Computed values

Calculations on an isolated sheet of SnNbS₂Se₂ [P2/m] (1 layer) with DFT (LDA) yield a cleavage energy of 0.35 J/m2. Calculations on a (100)-oriented magnesium niobate surface [P4̄2₁m] (4.8 Å film) with DFT (PBEsol) yield a computed VBM–CBM gap of 3.91 eV. Experimentally, bulk MgNb2O6 (Pbcn) has an optical gap of 4.2 eV (single crystal, 15 K, optical absorption edge). Calculations on Sn incorporated on the Al sublattice (Sn_Al) in D019 yttrium trialuminide [P6₃/mmc] (1 in 18) with revPBE yield a DOS within ~0.4 eV of E_F of 0.290 states/eV per atom. With DFT (PBEsol), we obtain for Ga incorporated on the Pb sublattice (Ga_Pb) in PbGe₃ [P6₃mc] (1 in 8) a lattice constant a of 4.177 angstrom, a lattice parameter c of 13.96 angstrom, a mean dopant–neighbour distance over the 4 closest atoms of 2.461 angstrom and a volumetric strain based on volume per atom of -2.165 %. Calculations on the (010) surface of SnSiO4 [Cmmm] (6.4 Å film) with hybrid DFT (HSE06) yield an electron affinity (EA) of 5.48 eV. With rev-vdW-DF2, we obtain for S incorporated on the Se sublattice (S_Se) (next to 3 Nb) in MoNbSe₄ [P6̄m2] (1 in 16) a lattice constant a of 3.379 angstrom, a lattice parameter c of 12.62 angstrom, a mean dopant–neighbour distance over the 3 closest atoms of 2.453 angstrom and a volumetric strain based on volume per atom of -0.750 %. Calculations on Cu₃InO₂ [R3̄m] with DFT (PBE) yield a volume of 16.6 Å³/atom. With DFT (PBE), we obtain for the (100) surface of Ga4AlP2As3 [I-4m2] (5.9 Å film) (remark: doubtful: it includes the strain energy of another functional's geometry) an E_surf of 0.69 J/m2.